DFT results

Ga5AgSe8 (#1) was studied in derived from HSE06, and from the study of doping limits (r²SCAN+rVV10, against HSE06's band edges), where its energy difference between the n-type and p-type doping limits equals 0.47 eV.
Within r2SCAN, Al (#6) is found to have a crystal density of 2.50 g/cm^3, a formation energy with respect to competing phases of 66 meV atom⁻¹, an E_coh of 3.53 eV per atom and a N(EF) of 0.35 per eV per atom. Experimentally, Al (Fm-3m) has a cohesive energy of 3.43 eV per atom (with the zero-point energy taken out). Experimentally, Al (phase not stated) has a density of 2.7 g/cm³ (293 K, cubic).
Nb6AlSc4MnO24 (#2) was studied in r2SCAN, where its largest site-resolved magnetic moment equals 3.24 μB, its spontaneous magnetization equals 0.00 T and its energy by which FM order is favored over the best competing order equals -17.3 meV per magnetic atom.
InLaN2 (#33) was studied in HSEsol, where its net spin moment equals 0.00 μ_B/atom.